Computed values

## Al2GaInN4 (R3m)
r2SCAN results
total (electronic + ionic) dielectric constant: 9.7

## Sn3C3Si2 (P3m1)
SCAN+rVV10 results
electronic density of states near the Fermi level (within about 0.2 eV): 0.175 states/eV per atom

## PdTe2 (P-3m1)
rVV10 results
volume per atom: 26.1 A^3/atom
observed: volume = 23.90 Å³/atom (113 K, diffraction)

## HfNa2Li2Te4 (C222)
HISS results
remark: doubtful
hole effective mass mh* harmonically averaged over directions: 2.778 m0

## ZrVBr6 (P-31m), at 1.5 GPa
vdW-DF2 results
volume per atom: 30.1 A^3/atom

## AlWNb (I4mm), on the lattice of VWAl
r2SCAN results
electronic density of states near the Fermi level (within about 0.2 eV): 0.468 states/eV per atom
mean Fermi speed: 4.292 10⁵ m/s
direction-averaged Drude plasma frequency: 4.163 eV
ħω_p,ab: 3.994 eV
Drude plasma frequency for light polarized along c: 4.481 eV
⟨ρλ⟩ (orientational average): 14.59 10⁻¹⁶ Ω m²

## BaLiP (P6_3/mmc)
r2SCAN results
volume per atom: 25.6 A^3/atom

## ZrLi2Ag2O4 (C2/m)
r2SCAN results
average distance d_avg from Ag to the 5 nearest atoms: 2.525 Å

## Be2BaN2 (I4/mcm)
r2SCAN results
lattice parameter a: 5.645 Å
c: 8.433 Å
crystal density: 4.532 g/cm3
average nearest-neighbor distance: 1.906 Å
observed: a = 5.665, c = 8.394 Å (powder, Rietveld refinement)

## α-Si3N4 (P31c), +3% biaxial strain in the (11-20) plane
PET-OMat-S (machine-learned potential) results
strain energy Es: 26.20 meV/atom
average in-plane normal stress (+ tensile, − compressive): 12.82 GPa

## Cu2ScInO2Te2 (P4mm), at 10 GPa
MS0 results
electronic density of states near the Fermi level (within about 0.2 eV): 0.191 states/eV per atom

## Ru3Mo3Al2 (R32)
PBEsol results
remark: without LO-TO splitting
highest Γ-point phonon frequency: 342 cm^-1

## In2Te5 (diindium pentatelluride) (I4/m)
r2SCAN results
computed smallest direct gap: 1.398 eV

## HfTi2C2 (R-3m)
PET-MAD-S 1.6 (machine-learned potential) results
polycrystalline shear modulus in the Voigt-Reuss-Hill approximation: 94.99 GPa
VRH-averaged elastic modulus E: 238.6 GPa
C11: 361.0 GPa
C12: 83.45 GPa
C13: 68.53 GPa
C33: 308.9 GPa

## Tl3H2Br (Immm), at 1.5 GPa
LDA results
electronic density of states near the Fermi level (within about 0.2 eV): 0.217 states/eV per atom

## CdMg5Se6 (Cm)
r2SCAN results
volume per atom: 26.7 A^3/atom

## ZrHfSi2As2 (P4mm)
r2SCAN results
volume per atom: 17.9 A^3/atom

## SrPbF6 (strontium hexafluoroplumbate) (P312)
PET-MAD-S 1.6 (machine-learned potential) results
wavenumber of the lowest-lying optical phonon at the Brillouin zone centre (negative if imaginary): 65.51 cm^-1

## GaCd2LiTe4 (I-42m), at 3 GPa
HSE06 results
computed electronic band gap: 2.34 eV

## Pt2PdCoN (P4/mmm)
MACE-MPA-0 (machine-learned potential) results
remark: without LO-TO splitting
highest Γ-point phonon frequency: 431 cm^-1

## MoTiW2Se8 (Pmm2)
GFN1-xTB (tight binding) results
remark: doubtful: it relaxed to a cell whose proportions differ from the given one's by over 8%
wavenumber of the lowest-lying optical phonon at the Brillouin zone centre (negative if imaginary): 15.57 cm^-1

## cubic MnZrF6 (Fm-3m), +1% biaxial strain in the (001) plane
PBE0 results
computed electronic band gap: 6.58 eV

## Mg2Na2PAs (P4mm)
PBEsol results
C33: 69.81 GPa
C44: 16.44 GPa
isotropic Poisson ratio (VRH): 0.251
vL (polycrystal): 5.146 km s⁻¹
transverse sound velocity vt of the polycrystalline aggregate: 2.968 km s⁻¹
θD from the mean sound velocity: 350.6 K

## Ti2HfGeC4 (P3m1), on the lattice of HfTi2SiC4
PBEsol results
computed smallest direct gap: 0.813 eV

## HfCs2Cl2I4 (C2/m)
MS0 results
remark: doubtful
hole effective mass mh* harmonically averaged over directions: 1.593 m0

## IrNb3 (Pm-3n)
r2SCAN results
volume per atom: 17.1 A^3/atom
observed: volume = 16.92 Å³/atom (diffraction)

## Sr2CAs2ClBr (Cm), -0.5% uniaxial strain along [010]
WC results
strain energy Es: 0.062 meV/atom
stress along the uniaxial loading direction (positive for tension): -0.100 GPa

## Y4Se3OF4 (I4mm)
r2SCAN results
CBM effective mass: 0.36 m0

## Al2Na6As3P (Cm)
r2SCAN results
average distance d_avg from As to the 2 nearest atoms: 2.511 Å
average distance d_avg from P to the 2 nearest atoms: 2.410 Å

## TiCs2Br5I (I4mm), -0.5% biaxial strain in the (110) plane
PET-MAD-S 1.6 (machine-learned potential) results
volume per atom: 36.2 A^3/atom

## Al3Ga3P2Sb4 (P3m1)
r²SCAN+D3(BJ) results
remark: doubtful: it includes the strain energy of another functional's geometry
formation enthalpy: -0.26 eV/atom

## Nb2Ta2CN (P3m1), -1% biaxial strain in the (0001) plane
r²SCAN+SOC results
electronic density of states near the Fermi level (within about 0.2 eV): 0.388 states/eV per atom
strain energy Es: 4.095 meV/atom
average in-plane normal stress (+ tensile, − compressive): -4.859 GPa